Computed values

According to HSE06, FrKBr₂ (space group R3̄m, #166) (fixed FrKI₂ cell) has a calculated smallest direct gap of 4.726 eV.

At the DD-r2SCANH level, cubic AlN (space group F4̄3m, #216) (under 6 GPa) shows a calculated smallest direct gap of 6.761 eV. Measurements on AlN (F-43m) find a smallest direct gap of 5.93 eV (film, spectroscopic ellipsometry).

At the HSEsol level, Ge5Si (space group P3m1) shows a calculated smallest direct gap of 1.018 eV.

At the GW (G0W0 from r2SCAN) level, BaScLiSSe2 (space group Cmcm) (+1% biaxial strain in the (100) plane) shows a calculated smallest direct gap of 2.892 eV.

According to DD-RSH-CAM, NaCd₂AlS₄ (space group I4̄2m, #121) has a calculated smallest direct gap of 3.844 eV.

At the HSE06 level, InAlAsSb (space group Pmm2, #25) (under 0.5 GPa) shows a calculated smallest direct gap of 0.848 eV.

At the rev-vdW-DF2 level, RbIBr₂ (space group P6₃/mmc, #194) (fixed KIBr₂ cell) shows a calculated smallest direct gap of 1.581 eV.

At the r2SCAN level, ordered In₀.₅Al₀.₅N (space group R3m, #160) (-0.8% isotropic strain within the (101̄0) plane) shows a calculated smallest direct gap of 1.275 eV. When In0.5Al0.5N (alloy, wurtzite, P63mc) is measured, the optical gap is 2.56 eV (film, sputtered on sapphire, degenerate n-type 10^20-10^21 cm-3, Burstein-Moss shifted).